DFT results

Ti4Mo in I4/m by DFT (PBEsol) -> net magnetic moment 0.0 μB/atom
LiScMg2Cr4Si4 in P4/nmm by DFT (r2SCAN) -> net magnetic moment 0.0 μB/atom
Ba2CuCoN2 in Pbcm by DFT (r2SCAN) -> theoretical band gap 0.1 eV
ZrTiO4 in Cmmm by DFT (r2SCAN) -> density 4.84 g/cm³, cohesive energy 7.08 eV/atom; vs experimental value: ZrTiO4 (orthorhombic, Pbcn): density 5.15 g/cm³ (theoretical density from unit cell)
ZrF4 in C2/m, no spin by r2SCAN+rVV10 -> volume 11 Å³/atom; vs experimental value: ZrF4 (P42/m): volume 12.04 Å³/atom (293 K, diffraction)
Al7O2F17 in C2 by DFT (r2SCAN) -> bulk modulus 112 GPa
LaFeSiH in P4/nmm by DFT (r2SCAN) -> volume 17 Å³/atom
Cd8O7Te in Fm-3m by HSE06 with spin-orbit coupling -> distance between the Fermi level and the nearest Weyl or Dirac point by HSE06 0.01 eV, separation of the Weyl points nearest the Fermi level by HSE06 0.00 Å⁻¹, least gap on a sphere around the nearest Weyl or Dirac point by HSE06 0.002 eV, log10 of the conduction electrons per cm³ at 300 K by HSE06 19.5
Ba2La4Al3Ti2WO18 in P-3 by hybrid DFT (HSE06) -> volume 12 Å³/atom
chalcopyrite CdSnAs2, (001) face by r2SCAN+rVV10 -> surface energy 0.8 J/m2
Zn2VN3 in Cmc21 by hybrid DFT (HSE06) -> theoretical least direct gap 2.53 eV; vs experimental value: Zn2VN3 (alloy, P63mc): band gap 2.15 eV (film, optical transmittance edge)
La8CoPd7As8 in P-6m2, no spin by DFT (r2SCAN) -> formation energy -1.3 eV/atom